{"compound": "Ag₄TeS₅", "space_group": "I4/m", "method": "r2SCAN", "unit cell dimension a [angstrom]": 8.570, "unit-cell parameter c [angstrom]": 5.285, "density ρ [g/cm3]": 6.154, "average nearest-neighbor distance [angstrom]": 2.618, "smallest first-neighbour distance of silver [angstrom]": 2.614, "longest Ag bond length in the first coordination shell [angstrom]": 2.834}
{"compound": "HgAgRbTe₂", "space_group": "I-4m2", "method": "mBEEF", "direction-averaged hole mass mh (harmonic mean) [m_0]": 0.984}
{"compound": "In4Al2Sb3As3", "space_group": "P-4m2", "method": "PET-MAD-S 1.6 (machine-learned potential)", "bulk modulus [GPa]": 52}
{"compound": "ZnBeSeTe", "space_group": "P222₁", "method": "r2SCAN+D3(BJ)", "cell volume per atom [Å3/atom]": 22.2}
{"compound": "C15 Co₂Ti", "method": "EAM (force field)", "Hill-averaged shear modulus GH [GPa]": 67.61, "Hill Young's modulus EH [GPa]": 177.6, "elastic stiffness coefficient c11 [GPa]": 229.3, "elastic stiffness coefficient c12 [GPa]": 123.0, "elastic stiffness coefficient c44 [GPa]": 79.42, "ν (Hill average)": 0.313}
{"compound": "Cu₂CaSrAs₂", "space_group": "P-3m1", "system": "+0.75% uniaxial strain along [0001]", "method": "r2SCAN", "cell volume per atom [Å3/atom]": 21.2}
{"compound": "PtTa", "space_group": "Pm-3m", "method": "WC", "density of states within about 0.2 eV of the Fermi energy [states/eV per atom]": 1.345, "average Fermi velocity [10⁵ m/s]": 4.481}
{"compound": "BiSrPbSbO₆", "space_group": "F-43m", "method": "r2SCAN", "ΔEf [eV/atom]": -1.76}
{"compound": "C8H10ClN3O", "space_group": "P-1", "system": "at 1.5 GPa", "method": "HSE06+D3(BJ)", "calculated bandgap [eV]": 3.65}
{"compound": "In3PAsSb", "space_group": "Pm", "system": "-1.2% uniaxial strain along [100]", "method": "PBEsol", "E_strained − E_unstrained [meV atom⁻¹]": 0.895, "uniaxial tensile stress (negative in compression) [GPa]": -0.812}
{"compound": "Sn₄CuPd₂Ni", "space_group": "C2/m", "system": "+2.4% uniaxial strain along [001]", "method": "r2SCAN", "cell volume per atom [Å3/atom]": 19.0}
{"compound": "SrMnSn", "space_group": "P4/nmm", "system": "at 0.5 GPa", "method": "r2SCAN", "volumetric change [%]": -1.237}
{"compound": "In₂SbAs", "space_group": "P-6m2", "method": "PBEsol", "ΔEf [eV/atom]": 0.01}
{"compound": "Sn₃GaPt₂Ca₂", "space_group": "Cm", "method": "HISS+SOC", "density of states within about 0.2 eV of the Fermi energy [states/eV per atom]": 0.254}
{"compound": "Mg2AgO6Br", "space_group": "R3", "method": "SevenNet-l3i5 (machine-learned potential)", "ΔEf [eV/atom]": -0.83}
{"compound": "CuAg₂Co", "space_group": "P4/mmm", "system": "on the lattice of CoPt2Cu", "method": "SevenNet-0 (machine-learned potential)", "elastic stiffness coefficient c44 [GPa]": 45.12, "ν (Hill average)": 0.385, "aggregate compressional wave velocity VP [km/s]": 4.197, "isotropic aggregate VS [km/s]": 1.817, "elastic Debye temperature θD [K]": 254.6}
{"compound": "ThCr2Si2-type Co₂SmP₂", "system": "+0.8% uniaxial strain along [001]", "method": "PBEsol", "magnetic moment per atom [μ_B/atom]": 1.35}
{"compound": "Sn₂Cu₂Y", "space_group": "P4/nmm", "system": "+2% biaxial strain in the (001) plane", "method": "HSE06", "cell volume per atom [Å3/atom]": 20.8}
{"compound": "Al₃Pd₇", "space_group": "C2/m", "system": "-2.4% biaxial strain in the (010) plane", "method": "PBEsol", "density of states within about 0.2 eV of the Fermi energy [states/eV per atom]": 0.307, "E_strained − E_unstrained [meV atom⁻¹]": 12.44, "average in-plane stress (tensile positive) [GPa]": -6.146}
{"compound": "GaIn₄B₂As₇", "space_group": "Imm2", "method": "HSEsol", "calculated bandgap [eV]": 0.42}
{"compound": "PdFe₃", "space_group": "Pmmn", "method": "HSEsol", "cell volume per atom [Å3/atom]": 13.1, "measured": "PdFe3 (Pm-3m): volume = 13.91 Å³/atom (diffraction)"}
{"compound": "NbSeSH", "space_group": "R3m", "system": "-1.5% uniaxial strain along [11-20]", "method": "rVV10", "cell volume per atom [Å3/atom]": 16.2}
{"compound": "In₅Zr₄Zn", "space_group": "P4/mmm", "method": "PET-OMAD-S (machine-learned potential)", "ΔEf [eV/atom]": -0.26}
{"compound": "SiTe (silicon monotelluride)", "space_group": "Imma", "system": "on the lattice of SiSe", "method": "HSE06+D3(BJ)", "density of states within about 0.2 eV of the Fermi energy [states/eV per atom]": 0.100}